Computed values

CuInNi4 in F-43m by r²SCAN -> incompressibility 176 GPa
rock-salt germanium selenide, P = 2 GPa by LDA -> incompressibility 80 GPa [experiment: GeSe (Pnma) at ambient pressure: bulk modulus = 37.9 GPa]
MgAl2Se4 in Aem2 by MACE-MPA-0 (machine-learned potential) -> incompressibility 36 GPa
AsMo2N in Pmm2 by MACE-MPA-0 (machine-learned potential) -> incompressibility 224 GPa
Mn2Fe2Co3 in R3m by MEAM (force field) -> incompressibility 182 GPa
SrMnSb in P4/nmm, at 4.5 GPa by HSE06 -> incompressibility 63 GPa
Al2Ba3Se6 in I4/mmm by MACE-MPA-0 (machine-learned potential) -> incompressibility 41 GPa
La4SnPTe2 in P2/m by r²SCAN -> incompressibility 57 GPa
Ca2ZrTiN4 in P4mm by r²SCAN -> incompressibility 131 GPa
Sr5Cu in P4/mmm by SevenNet-0 (machine-learned potential) -> incompressibility 14 GPa
Sr2B2SiO7 in P-421m by SevenNet-0 (machine-learned potential) -> incompressibility 128 GPa
Y2S3 in P21/m by MACE-MPA-0 (machine-learned potential) -> incompressibility 57 GPa